DFT results

1. calcium titanate (R3c): r²SCAN cell volume per atom 11.4 A^3/atom; vs lab value: CaTiO3 (Pnma): volume = 11.17 Å³/atom (298 K, diffraction)
2. Rb2AgAuSe2 (P-6m2): r²SCAN cell volume per atom 29.6 A^3/atom
3. cesium tellurate (I4/mmm): LDA (remark: doubtful: it relaxed to a cell whose proportions differ from the given one's by over 8%) cell volume per atom 17.1 A^3/atom
4. Au2In3 (P-3m1): GGA-PBEsol cell volume per atom 22.6 A^3/atom